First-principles data

Q: What does optB88-vdW give for neutral V_{W} in monoclinic ordered W0.5Mo0.5Te2 [P2_1/m] (24-atom host supercell)?
A: The DOS near EF (about ±0.4 eV) is 0.484 states/eV per atom.

Task: estimate the DFT-r2SCAN result for the D023 ZrAl3(100) surface [I4/mmm] (film thickness 6.0 Å) (remark: doubtful: it includes the strain energy of another functional's geometry).
Answer: E_surf 1.84 J/m^2

Task: estimate the HSE06@PBE result for a 2D sheet of alpha-GeSe [Pnma] (1-layer slab).
Answer: EA 3.17 eV
Experiment gives GeSe (Pnma) an electron affinity of 4.27 eV (ionisation energy less the band gap).

Task: estimate the DFT-PBEsol result for tetragonal NdRh2Si2 [I4/mmm].
Answer: DOS near EF (about ±0.2 eV) 0.467 states/eV per atom

Task: estimate the DFT-PBEsol result for a neutral Ge-on-Si antisite in SiGe [R-3m] (64-atom cell).
Answer: average nearest-neighbor outward relaxation at the defect site 0.039 Å and maximum displacement of a host atom from its unrelaxed position 0.039 Å

Task: estimate the PET-MAD-S 1.6+D3(BJ) (machine-learned potential) result for monoclinic ordered Sb2S1.5Se1.5 [Pm].
Answer: average volume per atom 26.5 Å3/atom

Task: estimate the DFT-r2SCAN result for Se_{P} in hexagonal Cs2TiPCl [P-6m2] (sublattice concentration 1/7).
Answer: DOS near EF (about ±0.4 eV) 0.502 states/eV per atom, spin polarization near the Fermi level 73.51 %, total spin magnetic moment of the cell 14.14 μ_B and maximum local spin moment 1.511 μ_B

Task: estimate the PBE+D3(BJ) result for a 2D sheet of trigonal CuInP2Se6 [P-31c] (1-layer slab).
Answer: cleaving energy 0.36 J/m^2

Q: What does HSE06@PBE give for the monoclinic Ga2S3(010) surface (film thickness 9.8 Å)?
A: The EA is 4.13 eV.

Q: What does DFT (LDA) give for orthorhombic ThTiB4 [Cmmm]?
A: The DOS near EF (about ±0.4 eV) is 0.335 states/eV per atom.

Task: estimate the RPBE result for ScMn2 Laves phase.
Answer: calculated electronic band gap 0.00 eV

Q: What does AM05 give for monoclinic YGaSc3N5 [Cm]?
A: The calculated electronic band gap is 0.50 eV.